Formula & Symmetry & Theory & Remark & Result & experiment \\
\hline
Eu5Bi3 & P63/mcm & r2SCAN+U & - & Weiss temperature θW 98 K & - \\
MnIrO4 & I4_1md, tetragonal & r2SCAN & - & Weiss temperature θW 56 K & - \\
FeCo2Al3 & P4/mmm & r2SCAN & The state that began with all its spins parallel has moments of quite other sizes, and lies 19 meV per spin above this order in r2SCAN, which is far more than in the model. So its spins don't follow the model, and none of these values can be relied on & Weiss temperature θW 3560 K & - \\
CaCr2O4 & Cmcm, orthorhombic & r2SCAN & - & Weiss temperature θW -212 K & CaCr2O4 (Pmmn): Curie-Weiss temperature -564 K (from a Curie–Weiss fit, on a single crystal) \\
NiCr5O9 & P-3, trigonal & r2SCAN & - & Weiss temperature θW -189 K & - \\
ZrVAs & I4/mmm & r2SCAN & The state that began with all its spins parallel has lost its moments, and lies 34 meV per spin above this order in r2SCAN, which is far less than parallel spins do in the model. So its spins don't follow the model, and none of these values can be relied on & Weiss temperature θW -522 K & - \\
Ca2MnInO5 & P2_1, monoclinic & r2SCAN & - & Weiss temperature θW -136 K & - \\
Co2NiZnC & P4/mmm & r2SCAN & With all its spins parallel, the crystal lies 30 meV per spin above this order in r2SCAN, which is far more than in the model. So its spins don't follow the model, and none of these values can be relied on & Weiss temperature θW 937 K & - \\
Cr2VS4 & Cm, monoclinic & r2SCAN & - & Weiss temperature θW -104 K & - \\
NbCo & Cmcm, orthorhombic & r2SCAN & The state that began with all its spins parallel has lost its moments, and lies 30 meV per spin above this order in r2SCAN, which is far less than parallel spins do in the model. So its spins don't follow the model, and none of these values can be relied on & Weiss temperature θW -318 K & - \\
Y2Fe2Ga2C & C2/m, monoclinic & r2SCAN & - & Weiss temperature θW 52 K & - \\
KEuPSe4 & Pnma & r2SCAN+U & - & Weiss temperature θW 1.2 K & - \\
Eu(H2PO4)2·H2O & P-1, triclinic & r2SCAN+U & - & Weiss temperature θW -0.28 K & - \\
CuMg9O10 & C2/m, monoclinic & r2SCAN & - & Weiss temperature θW 7.0 K; minimum magnon velocity v_min 0.15 km s⁻¹ & - \\
Ti2Si & Pnma & r2SCAN & - & Weiss temperature θW 49 K & - \\
Ca2Co2Ga3 & C2/m & r2SCAN & - & Weiss temperature θW -8.4 K & - \\
La2Nb2O5Se2 & I4/mmm, tetragonal & r2SCAN & - & Weiss temperature θW 387 K & - \\
Ba2LaReO6 & Fm-3m & r2SCAN & - & Weiss temperature θW 162 K & - \\
VWP4 & Cm, monoclinic & r2SCAN & - & Weiss temperature θW 139 K & - \\
EuCuAs & P6_3/mmc, hexagonal & r2SCAN+U & - & Weiss temperature θW 16 K & - \\
cubic CsEuCl3 & - & r2SCAN+U & - & Weiss temperature θW -4.3 K & - \\
Ti6ZnIn5 & Cmmm & r2SCAN & - & Weiss temperature θW 86 K; Dsw 1440 meV Å²; exchange stiffness constant Aex 3.7 pJ/m & - \\
HfZrFeRu & F-43m, cubic & r2SCAN & - & Weiss temperature θW 20 K & - \\
RbEuCl3 & R3c & r2SCAN+U & - & Weiss temperature θW -1.3 K & - \\